Calculated properties

HSE06 gives orthorhombic Al8 Ir1 Pt2 Rh5 in No. 69 a V/N of 13.5 Å³ per atom.
r²SCAN predicts that monoclinic Ag1 As2 Na5 in No. 12 has a V/N of 23.4 Å³ per atom.
PET-OMAD-S (machine-learned potential) predicts that cubic rubidium tribromoplumbate in No. 221 has a V/N of 40.3 Å³ per atom.
MACE-MPA-0 (machine-learned potential) gives hexagonal As1 Ca2 Cu2 Sb1 in No. 187 a V/N of 22.0 Å³ per atom.
PBEsol predicts that monoclinic Cd3 Hg1 S3 Se1 in No. 8 has a V/N of 25.7 Å³ per atom.
optPBE-vdW predicts that BaMo3Se3 in P63/m has a V/N of 23.0 Å³ per atom.
PBEsol gives InAs in P42/mnm a V/N of 29.8 Å³ per atom. As measured, InAs (F-43m) has a volume of 27.79 Å³/atom (diffraction).
r²SCAN gives Sc2Pt3Sn in P-3m1 a V/N of 17.8 Å³ per atom.
r²SCAN predicts that trigonal Ge2 La1 Pt2 Sc1 in No. 164 has a V/N of 19.9 Å³ per atom.
HSE06 gives ZnCd4S2Te3 in Cm a V/N of 29.9 Å³ per atom.
MACE-MPA-0 (machine-learned potential) gives Ti3SnC in Pm-3m a V/N of 15.0 Å³ per atom.
PET-OMAD-S (machine-learned potential) predicts that monoclinic Al5 Hg2 In3 Sb8 Te2 in No. 6 has a V/N of 31.7 Å³ per atom.
HSE06 predicts that ScNiGa in Imma has a V/N of 15.2 Å³ per atom.
SevenNet-l3i5 (machine-learned potential) predicts that orthorhombic Hf3 Ni2 Ta1 in No. 42 has a V/N of 17.3 Å³ per atom.
PET-MAD-S 1.6 (machine-learned potential) gives hexagonal P1 Pt1 Y1 in No. 187 a V/N of 19.0 Å³ per atom.
PET-OMat-S (machine-learned potential) gives TbB12 in Fm-3m a V/N of 8.1 Å³ per atom.
HSE06 gives monoclinic Se1 Sr6 Te5 in No. 12 a V/N of 36.4 Å³ per atom.
BEEF-vdW predicts that tetragonal Au4 Sc1 in No. 87 has a V/N of 18.7 Å³ per atom.
PET-OMat-S (machine-learned potential) predicts that monoclinic Ba1 Bi1 Mg2 Sb1 in No. 8 has a V/N of 34.1 Å³ per atom.
PBEsol gives trigonal Al1 B3 N6 Sc2 in No. 157 a V/N of 9.4 Å³ per atom.
SCAN predicts that tetragonal Br4 Cs1 H2 K1 in No. 97 has a V/N of 31.5 Å³ per atom.
PET-OMat-S (machine-learned potential) gives tetragonal B2 C2 La1 in No. 127 a V/N of 11.6 Å³ per atom. In the lab, it shows a volume of 11.55 Å³/atom (diffraction).
PET-OMat-S (machine-learned potential) predicts that orthorhombic Al2 Cu2 Ga1 Ni1 Sc2 Zr1 in No. 38 (remark: doubtful: it relaxed to a cell whose proportions differ from the given one's by over 8%) has a V/N of 16.4 Å³ per atom.
r²SCAN predicts that tetragonal Mg2 S1 Te1 in No. 122 has a V/N of 27.7 Å³ per atom.
r²SCAN predicts that cubic Au1 Mg1 Pt1 Sc1 in No. 216 has a V/N of 17.5 Å³ per atom.
r²SCAN gives monoclinic Ag3 Au4 Cd2 in No. 12 a V/N of 17.9 Å³ per atom.
SevenNet-0 (machine-learned potential) predicts that orthorhombic Al1 Bi1 O3 in No. 54 has a V/N of 13.9 Å³ per atom.
r²SCAN predicts that cubic Be6 Mn8 O24 S1 Se1 Si6 in No. 195 (remark: not the ground state) has a V/N of 12.4 Å³ per atom.
SevenNet-l3i5 (machine-learned potential) gives Nb2AlW12 in I4/m a V/N of 16.3 Å³ per atom.
HSE06 predicts that monoclinic Mg5 S1 Se1 Te3 in No. 8 has a V/N of 29.6 Å³ per atom.
r²SCAN gives triclinic Ir2 Nb1 in No. 2 a V/N of 15.4 Å³ per atom.
PBEsol gives SrMg5O6 in C2/m a V/N of 10.7 Å³ per atom.